Computed values

## Li2CdSiTe3Se (#8)
GGA-PBEsol results
mean atomic volume: 27.9 Å^3/atom

## TaTi3Ru4 (Im-3m)
SevenNet-0 (machine-learned potential) results
mean atomic volume: 15.1 Å^3/atom

## Ag3CuIn (Pnma)
r²SCAN results
mean atomic volume: 17.0 Å^3/atom

## Y2Ni2Sn (#10)
r²SCAN results
mean atomic volume: 20.2 Å^3/atom

## AuCuIn2Te4 (#5)
r²SCAN results
mean atomic volume: 31.8 Å^3/atom

## Sn5Te6 (#12)
GGA-PBEsol results
mean atomic volume: 31.6 Å^3/atom

## In4AlGaAs2Sb4 (#21)
r²SCAN results
mean atomic volume: 24.6 Å^3/atom

## Ti2WAl (#123)
GGA-PBEsol results
mean atomic volume: 15.8 Å^3/atom

## PdAgSn2 (#164)
GGA-PBEsol results
mean atomic volume: 21.0 Å^3/atom

## Ba2SrV2O8 (#166)
HSE results
mean atomic volume: 15.5 Å^3/atom

## SrBe2N2 (#140)
PET-OMat-S (machine-learned potential) results
mean atomic volume: 12.0 Å^3/atom
lab value: volume 11.93 Å³/atom (diffraction)

## AuCu4Mg3Zn (#42)
SevenNet-l3i5 (machine-learned potential) results
mean atomic volume: 15.1 Å^3/atom

## ordered Sr2PtCd3Al3.5Ga0.5 (#121)
r²SCAN results
mean atomic volume: 22.9 Å^3/atom

## CrCo3 (I4/mmm)
MEAM (force field) results
mean atomic volume: 11.1 Å^3/atom

## MgHf4N5 (#87)
PET-OMat-S (machine-learned potential) results
mean atomic volume: 11.4 Å^3/atom

## ordered Sr2SnSb1.5P0.5 (#8)
GGA-PBEsol results
mean atomic volume: 32.0 Å^3/atom

## PdTl2Br2Cl4 (#139)
HSE results
mean atomic volume: 28.9 Å^3/atom

## MgZrNi (#189)
r2SCAN+rVV10 results
mean atomic volume: 17.1 Å^3/atom

## BaCaZn (#129)
GGA-PBEsol results
mean atomic volume: 34.0 Å^3/atom

## NaNbRhIn (#216)
r2SCAN+SOC results
mean atomic volume: 17.0 Å^3/atom

## KHS (Pmc21)
PET-OMAD-S (machine-learned potential) results
mean atomic volume: 30.4 Å^3/atom

## ZrFeP (#62)
MACE-MPA-0 (machine-learned potential) results
mean atomic volume: 13.9 Å^3/atom

## VCr7Fe (Fmm2)
MACE-MPA-0 (machine-learned potential) results
mean atomic volume: 11.9 Å^3/atom

## ZrTaCoSi2 (#119)
r²SCAN results
mean atomic volume: 15.9 Å^3/atom

## SiSn (C2)
SevenNet-0 (machine-learned potential) results
mean atomic volume: 27.2 Å^3/atom

## RbSbS2 (#2)
MACE-MPA-0 (machine-learned potential) results
mean atomic volume: 32.2 Å^3/atom
lab value: RbSbS2 (P1): volume 29.52 Å³/atom (diffraction)

## AuGa (#62)
r²SCAN results
mean atomic volume: 17.7 Å^3/atom
lab value: volume 17.14 Å³/atom (diffraction)

## MnPbTeO6 (#149)
MACE-MPA-0 (machine-learned potential) results
remark: not the ground state
mean atomic volume: 14.1 Å^3/atom

## CsBC2F8 (#11)
PET-MAD-S 1.6 (machine-learned potential) results
mean atomic volume: 14.9 Å^3/atom
lab value: volume 15.45 Å³/atom (diffraction)

## CaMnF6 (#12)
r²SCAN results
mean atomic volume: 15.1 Å^3/atom

## Mg2Pd5Au5 (#12)
r²SCAN results
mean atomic volume: 16.1 Å^3/atom

## CaZrAsPO8 (#8)
BEEF-vdW results
mean atomic volume: 14.3 Å^3/atom